Calculated properties

Compound, Symmetry, Method, Result, experiment
MnTiO3, Pnma, r2SCAN+U, largest altermagnetic band splitting 0.18 eV; average altermagnetic spin splitting 0.033 eV; E(lowest non-altermagnetic order) − E(lowest altermagnetic order) 2.9 meV per magnetic atom, -
Hg2SiO4, I-42d, DFT-HSE06, calculated electronic band gap 4.1 eV, -
lithium manganese(III) oxide, "Pmmn, No. 59", DFT-r2SCAN, E_form -2.2 eV atom⁻¹, "formation enthalpy -839.4 kJ/mol (powder, 300 K)"
Li₉NSe₃, "Pm-3m, No. 221", DFT-HSE06, calculated direct gap E_g^dir 3.19 eV, -